{"compound": "RhRb2CsO4", "space_group": "I-4m2, No. 119", "system": "ε_[001] = -2%, uniaxial", "method": "DFT-PBEsol", "volume per atom [Å^3/atom]": 19.8}
{"compound": "TaSr6O8", "space_group": "Fm-3m, No. 225", "system": "(001) biaxial strain, ε = -1%", "method": "SevenNet-l3i5 (machine-learned potential)", "volume per atom [Å^3/atom]": 17.8}
{"compound": "Cd5S4Se", "space_group": "I4/m, No. 87", "method": "DFT (r2SCAN)", "volume per atom [Å^3/atom]": 20.9}
{"compound": "MgLaScO4", "space_group": "Aem2", "method": "SevenNet-l3i5+D3(BJ) (machine-learned potential)", "volume per atom [Å^3/atom]": 12.7}
{"compound": "simple hexagonal elemental silicon", "system": "starting from the Cmcm structure", "measured": "Si (Fd-3m): volume 20.02 Å³/atom (diffraction)", "method": "vdW-DF-cx", "volume per atom [Å^3/atom]": 15.3}
{"compound": "RuKO3", "space_group": "R-3, No. 148", "system": "(0001) biaxial strain, ε = +3%", "method": "MACE-MPA-0 (machine-learned potential)", "volume per atom [Å^3/atom]": 15.8}
{"compound": "Zr4N3O", "space_group": "Cmmm", "method": "DFT-PBEsol", "volume per atom [Å^3/atom]": 11.8}
{"compound": "H5NCl2", "space_group": "Imm2, No. 44", "method": "PET-OMat-S+D3(BJ) (machine-learned potential)", "volume per atom [Å^3/atom]": 13.6}
{"compound": "LaPtGa5", "space_group": "P4/mmm", "method": "DFT-PBEsol", "volume per atom [Å^3/atom]": 19.3}
{"compound": "ZnPtFeTi", "space_group": "F-43m, No. 216", "method": "DFT-PBEsol", "volume per atom [Å^3/atom]": 13.2}
{"compound": "Y2Co3RuGe4", "space_group": "P-4m2", "method": "DFT (r2SCAN)", "volume per atom [Å^3/atom]": 16.2}
{"compound": "Bi2Li6SC4O16", "space_group": "Fd-3, No. 203", "method": "DFT (r2SCAN)", "volume per atom [Å^3/atom]": 11.0}
{"compound": "Ni5Fe3", "space_group": "P4/mmm, No. 123", "method": "EAM (force field)", "volume per atom [Å^3/atom]": 10.4}
{"compound": "Mo5Al", "space_group": "Cmmm, No. 65", "system": "(010) biaxial strain, ε = +0.75%", "method": "hybrid DFT (HSE06)", "volume per atom [Å^3/atom]": 15.4}
{"compound": "WNb10", "space_group": "C2/m, No. 12", "method": "GFN1-xTB (tight binding)", "volume per atom [Å^3/atom]": 18.8}
{"compound": "Pd5Al", "space_group": "P4/mmm", "method": "EAM (force field)", "remark": "doubtful: it relaxed to a cell whose proportions differ from the given one's by over 8%", "volume per atom [Å^3/atom]": 15.0}
{"compound": "Cu2Ir4TiZr", "space_group": "P4/mmm, No. 123", "system": "at p = 4 GPa", "method": "DFT (r2SCAN)", "volume per atom [Å^3/atom]": 14.2}
{"compound": "RuFeLaBaO6", "space_group": "I-4, No. 82", "method": "MACE-MPA-0 (machine-learned potential)", "volume per atom [Å^3/atom]": 13.0}
{"compound": "Cd2BaCs2Se4", "space_group": "C2/m, No. 12", "method": "PET-OMat-S (machine-learned potential)", "volume per atom [Å^3/atom]": 37.0}
{"compound": "WV4", "space_group": "R-3m, No. 166", "system": "at p = 4.5 GPa", "method": "DFT-PBEsol", "volume per atom [Å^3/atom]": 13.2}
{"compound": "δ′-dititanium nitride", "measured": "volume 12.58 Å³/atom (diffraction)", "method": "DFT (r2SCAN)", "volume per atom [Å^3/atom]": 12.6}
{"compound": "Nb2VW", "space_group": "P4/mmm", "method": "vdW-DF3-opt1", "volume per atom [Å^3/atom]": 16.0}
{"compound": "Cu4AgPt3", "space_group": "P2/m, No. 10", "method": "DFT-PBEsol", "volume per atom [Å^3/atom]": 13.6}
{"compound": "Sr2Mg2ZnAu3Ga4", "space_group": "Cm", "method": "DFT-PBEsol", "volume per atom [Å^3/atom]": 20.8}
{"compound": "Au2Pt9Cr", "space_group": "P4/mmm, No. 123", "method": "DFT-PBEsol", "volume per atom [Å^3/atom]": 15.1}
{"compound": "Ag4Bi3SbO4S4", "space_group": "I4mm", "method": "DFT (r2SCAN)", "volume per atom [Å^3/atom]": 17.7}
{"compound": "ZnHg2CdTe4", "space_group": "I-4, No. 82", "method": "hybrid DFT (HSE06)", "volume per atom [Å^3/atom]": 33.5}
{"compound": "Bi3La4Te", "space_group": "P2/c, No. 13", "system": "(100) biaxial strain, ε = -1%", "method": "DFT (r2SCAN)", "volume per atom [Å^3/atom]": 35.9}
{"compound": "BeSe2", "space_group": "Pnnm, No. 58", "system": "at p = 2 GPa", "method": "DFT-PBEsol", "volume per atom [Å^3/atom]": 16.7}
{"compound": "AsCl3", "space_group": "R-3", "system": "at 4 GPa", "method": "rev-vdW-DF2", "volume per atom [Å^3/atom]": 22.5}
{"compound": "Fe2Zr2Ta3", "space_group": "C2/m, No. 12", "system": "(001) biaxial strain, ε = +1.2%", "method": "DFT (r2SCAN)", "volume per atom [Å^3/atom]": 17.5}
{"compound": "MgBaAsH", "space_group": "P4/nmm, No. 129", "method": "DFT (r2SCAN)", "volume per atom [Å^3/atom]": 23.1}